Within MACE-MPA-0 (machine-learned potential), Ru5Pt [P-6m2] is found to have a lowest optical phonon at the zone centre (negative if imaginary) of 68.74 cm⁻¹.

AgInPCl [P3m1] (biaxially strained by +3% in the (10-10) plane) was studied in PET-OMAD-S+D3(BJ) (machine-learned potential), where its lowest optical phonon at the zone centre (negative if imaginary) equals 35.98 cm⁻¹.

Within PET-MAD-S 1.6 (machine-learned potential), ordered PbS0.5Se0.5 [R-3m] (+1.5% (0001) biaxial strain, out-of-plane dimension fixed) is found to have a lowest optical phonon at the zone centre (negative if imaginary) of 30.51 cm⁻¹.

WS2 [P63/mmc] was studied in PBE+D3(BJ), where its lowest optical phonon at the zone centre (negative if imaginary) equals 30.13 cm⁻¹, its mean electronic relative permittivity equals 11.61 and its long-wavelength refractive index (mean over directions) equals 3.407. In experiments on it, the refractive index is 2.44 (layered, uniaxial, at 1550 nm, along c, spectroscopic ellipsometry). In experiments on WS2 (3R, R3m), the electronic permittivity is 6.8 (along c, 77 K, derived from reflectance at 0.83 um, liquid-nitrogen temperature).

Within CHGNet 0.3.0 (machine-learned potential), Mn4ZnO8 [C2/m] is found to have a lowest optical phonon at the zone centre (negative if imaginary) of 38.38 cm⁻¹.

cubic PbZrO3 was studied in DFT (PBE) (remark: doubtful), where its lowest optical phonon at the zone centre (negative if imaginary) equals -126.3 cm⁻¹.

Within MACE-MPA-0 (machine-learned potential), Zn2InPO2 [I4/mmm] is found to have a lowest optical phonon at the zone centre (negative if imaginary) of -47.68 cm⁻¹.

Within vdW-DF-C09, WRh [P-6m2] is found to have a lowest optical phonon at the zone centre (negative if imaginary) of 141.0 cm⁻¹.

tetragonal perovskite BaTiO3 (biaxially strained by +1.5% in the (100) plane) was studied in DFT (PBEsol), where its lowest optical phonon at the zone centre (negative if imaginary) equals -186.2 cm⁻¹, its mean electronic relative permittivity equals 6.127 and its long-wavelength refractive index (mean over directions) equals 2.475. Measurements on unstrained BaTiO3 (P4mm) find an electronic permittivity of 5.76 (approximate, square of visible refractive index 2.4) and a refractive index of 2.4 (average).

Within DFT (PBEsol), Li2PdO2 [Immm] (cell parameters taken from Li2CuO2) is found to have a lowest optical phonon at the zone centre (negative if imaginary) of 233.9 cm⁻¹.

1T-HfSe2 (biaxially strained by -1.5% in the (0001) plane) was studied in DFT-LDA, where its lowest optical phonon at the zone centre (negative if imaginary) equals 99.14 cm⁻¹.

Within SevenNet-0 (machine-learned potential), ScAlO3 [R3c] (biaxially strained by -1.5% in the (0001) plane) is found to have a lowest optical phonon at the zone centre (negative if imaginary) of 234.9 cm⁻¹.

IrTe2 [P-3m1] was studied in optB88-vdW, where its lowest optical phonon at the zone centre (negative if imaginary) equals 111.2 cm⁻¹.

Within SevenNet-l3i5 (machine-learned potential), NaAs [P4/mmm] is found to have a lowest optical phonon at the zone centre (negative if imaginary) of 131.0 cm⁻¹.

Sr2HfNbO6 [P4/mmm] was studied in MACE-MPA-0 (machine-learned potential), where its lowest optical phonon at the zone centre (negative if imaginary) equals -44.15 cm⁻¹.

Ni2FeCo [Pmm2] was studied in MEAM (force field), where its lowest optical phonon at the zone centre (negative if imaginary) equals 146.0 cm⁻¹.

Within rigid-ion Morse (force field), rutile SnO2 [P42/mnm] (-3% uniaxial strain along [001], other dimensions held) is found to have a lowest optical phonon at the zone centre (negative if imaginary) of 157.8 cm⁻¹.

Within rev-vdW-DF2, a sheet of WTe2 is found to have a lowest optical phonon at the zone centre (negative if imaginary) of 119.3 cm⁻¹.

Within r2SCAN meta-GGA, β-Si3N4 (input structure in space group P63/m) is found to have a lowest optical phonon at the zone centre (negative if imaginary) of 185.3 cm⁻¹ and a mean electronic relative permittivity of 4.004. When Si3N4 (P63/m) is measured, the electronic permittivity is 4.

Within MACE-MPA-0 (machine-learned potential), MnFePtNi [Pmmm] is found to have a lowest optical phonon at the zone centre (negative if imaginary) of 145.7 cm⁻¹.

Ba2TaTiO6 [Fm-3m] was studied in DFT (PBE), where its lowest optical phonon at the zone centre (negative if imaginary) equals 118.4 cm⁻¹.

Within DFT (PBE), SrFCl [P4/nmm] (cell parameters taken from BaFCl) is found to have a lowest optical phonon at the zone centre (negative if imaginary) of 47.09 cm⁻¹, a mean electronic relative permittivity of 2.690, a long-wavelength refractive index (mean over directions) of 1.640 and a birefringence (extraordinary less ordinary index) of -0.017. As measured, unstrained SrFCl (tetragonal, P4/nmm) has a refractive index of 1.627 (at 589 nm, along c).

MnHg2Sn2 [Fmmm] was studied in MACE-MPA-0 (machine-learned potential), where its lowest optical phonon at the zone centre (negative if imaginary) equals 24.21 cm⁻¹.

LaLi2In [Fm-3m] was studied in RPBE+D3, where its lowest optical phonon at the zone centre (negative if imaginary) equals 86.24 cm⁻¹.